We ran r2SCAN-L on rutile TaO2 in No. 136 (-3.6% biaxial strain parallel to (110)) and found that its atomic volume is 11 Å³/atom. In experiments on unstrained TaO2 (I41/a), the volume is 11.31 Å³/atom (diffraction).
We ran HSE06 on rhombohedral Al2NP in No. 160 (at p = 2 GPa) and found that its atomic volume is 15 Å³/atom.
When Cd2Al2Se3Te2 in P-3m1 (-1.5% biaxial strain in the (0001) plane) is calculated with PET-MAD-S 1.6+D3(BJ) (machine-learned potential), the atomic volume is 26 Å³/atom.
We ran N12 on tetragonal manganese iron germanide MnFeGe2 in No. 123 (-0.75% biaxial strain parallel to (100)) and found that its atomic volume is 12 Å³/atom.
We ran r2SCAN on monoclinic HgZnCu4Ge2S2Se6 in No. 8 and found that its atomic volume is 22 Å³/atom.
When monoclinic Ag2I4BrCl in No. 6 is calculated with PBEsol, the atomic volume is 34 Å³/atom.
We ran PBEsol on Zr2Mo3WO16 in P1 (-0.5% biaxial strain in the (001) plane) and found that its atomic volume is 13 Å³/atom.
We ran PET-OMAD-S (machine-learned potential) on Sr in Im-3m (-0.75% biaxial strain in the (111) plane) and found that its atomic volume is 50 Å³/atom. In experiments on unstrained Sr (Fm-3m), the volume is 56.32 Å³/atom (diffraction).
When rhombohedral tantalum vanadium molybdenum oxide TaV2MoO6 in No. 146 (+0.8% biaxial strain parallel to (0001)) is calculated with r2SCAN, the atomic volume is 11 Å³/atom.
When Zr3Pt3Ge2Si in P-62m is calculated with r2SCAN, the atomic volume is 17 Å³/atom.
We ran r2SCAN on rhombohedral cadmium magnesium telluride Cd3Mg2Te5 in No. 160 and found that its atomic volume is 35 Å³/atom.
We ran r2SCAN on ZrAgZn6 in P4/mmm and found that its atomic volume is 16 Å³/atom.
When monoclinic zirconium vanadium germanide Zr2V2Ge3 in No. 12 is calculated with r2SCAN, the atomic volume is 17 Å³/atom.
We ran PBEsol on A-La2O3 and found that its atomic volume is 16 Å³/atom. As measured, La2O3 (Ia-3) has a volume of 18.62 Å³/atom (diffraction).
When orthorhombic intermetallic VMnIrRh in No. 47 (+1.5% biaxial strain parallel to (001)) is calculated with r2SCAN (remark: doubtful), the atomic volume is 14 Å³/atom.
When TaCu6Al5 in Cmmm is calculated with HSE06, the atomic volume is 14 Å³/atom.